Calculated properties

sinoite (disilicon dinitride oxide), carbon-nitrogen pair (C_{N}–N_{O}); DFT (r2SCAN); association energy (> 0 is attractive) for C_{N}^+ + N_{O}^+ -> (C_{N}-N_{O})^2+ 0.21 eV; association energy (> 0 is attractive) for C_{N}^0 + N_{O}^+ -> (C_{N}-N_{O})^+ 0.42 eV; association energy (> 0 is attractive) for C_{N}^0 + N_{O}^0 -> (C_{N}-N_{O})^0 0.05 eV; association energy (> 0 is attractive) for C_{N}^0 + N_{O}^- -> (C_{N}-N_{O})^- 0.11 eV; association energy (> 0 is attractive) for C_{N}^- + N_{O}^- -> (C_{N}-N_{O})^2- -0.67 eV
chromium(II) phosphate (P21/c), neutral phosphorus vacancy (V_{P}), P-rich; r2SCAN+U; E_f 5.76 eV
zinc-blende gallium phosphide, Al_{i} diffusion, q = +1; RPA+ on HSE06's orbitals; three-dimensional diffusion barrier 1.33 eV
mercury zinc selenide (HgZn2Se3) (Cc), zinc on the mercury site (Zn_{Hg}), in the growth regime where the defect forms most readily; r2SCAN+rVV10 with HSE06 band edges; formation energy (charge 0, Fermi level at VBM) 0.00 eV
rock-salt americium antimonide; r2SCAN+rVV10; cell volume per atom 31.9 Å^3/atom; vs experiment: volume 30.37 Å³/atom (diffraction)
K2GeSe3 (P-1), antimony substituting for germanium (Sb_{Ge}); r2SCAN+rVV10 with HSE06 band edges; no. of unpaired electrons for defect charge +1 0.00; no. of unpaired electrons for defect charge 0 1; no. of unpaired electrons for defect charge -1 0.00
DyAl3Cl12 (P3112), Mg on Dy's site; r2SCAN+rVV10 with HSE06 band edges; ZPL energy for electron capture by the 0 charge state 4.48 eV; Franck–Condon shift for electron capture at charge 0 1.54 eV; average phonon energy ⟨ħω⟩ for electron trapping at a defect of charge 0 34 meV; classical CC-diagram barrier to nonradiative electron trapping by a defect of charge 0 1.40 eV; luminescence peak if a centre of charge 0 captures an electron radiatively 2.94 eV; emission linewidth at 300 K for electron capture by the 0 charge state 0.71 eV
BiRuSbO6(10-10) (P-31c), outermost layer half a plane of Bi2O4, subsurface RuSb; DFT (r2SCAN); direction-averaged surface stress (tensile positive) -0.1 N/m
Tl2Zr3OF12(01-12) (R-3m), outermost layer Tl2F2, subsurface 2 F, Zr, F, TlF2 and F and, on the other side, outermost layer 2 F, subsurface Zr, F, TlF2 and 3 F; DFT (r2SCAN); averaged surface energy E_surf 0.45 J m-2; average tensile surface stress (τ_11 + τ_22)/2 0.5 N/m
Cu2CdGeTe2Se2(11-1) (C2), outermost layer CdTeSe, subsurface Ge, from the bulk band edges; r2SCAN+rVV10; conduction band minimum below the vacuum level 5.09 eV
fluorite ceria, interstitial chromium (Cr_{i}); DD-RSH-CAM; emission linewidth at 300 K for electron capture by the +4 charge state 0.76 eV
Al2TeSe2 (I41md), tellurium on the selenium site (Te_{Se}), in the growth regime where the defect forms most readily; r2SCAN+rVV10 with HSE06 band edges (remark: further charges may be stable); formation energy with the Fermi level at midgap 0.14 eV